DFT results

Sr₂TaNO₃ (Cmcm, #63) / r2SCAN / mean atomic volume 14.8 Å³/atom
InBiS₂ (C2/m, #12) / TM / mean atomic volume 25.4 Å³/atom
Zr₂Al (I4/mcm, #140) / TM / mean atomic volume 20.7 Å³/atom
BeZn3Te4 (P-43m), +0.75% biaxial strain in the (111) plane / PBEsol / mean atomic volume 26.7 Å³/atom
lithium hexafluorogermanate (P3̄1m, #162) / PET-MAD-S 1.6 (machine-learned potential) / mean atomic volume 9.6 Å³/atom; vs observed: Li2GeF6 (P321): volume = 10.48 Å³/atom (diffraction)
ScBiO₄ (Cmmm, #65) / r2SCAN / mean atomic volume 12.9 Å³/atom
TaMo2SiC4 (P3m1) / SevenNet-l3i5 (machine-learned potential) (remark: doubtful: it relaxed to a cell whose proportions differ from the given one's by over 8%) / mean atomic volume 12.4 Å³/atom
Pb3P4 (P-43m) / PET-OMat-S (machine-learned potential) / mean atomic volume 28.2 Å³/atom
TaHf₂W₃ (P4/mmm, #123) / r2SCAN / mean atomic volume 17.8 Å³/atom
InGa₂P₃ (I4̄m2, #119), (001) biaxial strain, ε = +1.2% / r2SCAN / mean atomic volume 22.2 Å³/atom
MgO (P42/mnm) / r²SCAN+D3(BJ)-ATM / mean atomic volume 12.2 Å³/atom; vs observed: MgO (Fm-3m): volume = 9.35 Å³/atom (300 K, diffraction)
MgHg₅S₂Te₄ (P3m1, #156), pressure: 6 GPa / PBEsol / mean atomic volume 27.9 Å³/atom
CsCl₂ (I4/mmm, #139), -1.5% uniaxial deformation along [100] / AM05 / mean atomic volume 40.9 Å³/atom
Mg₃Hf₂ZrPd₆ (Immm, #71) / HSE06 / mean atomic volume 17.2 Å³/atom
ZrSnS₂Te₂ (P3m1, #156), +0.75% uniaxial deformation along [112̄0] / r²SCAN+D3(BJ) / mean atomic volume 27.4 Å³/atom
Pt₂CoAl₃ (P4/mmm, #123), -1.5% uniaxial deformation along [110] / HSE06 / mean atomic volume 13.2 Å³/atom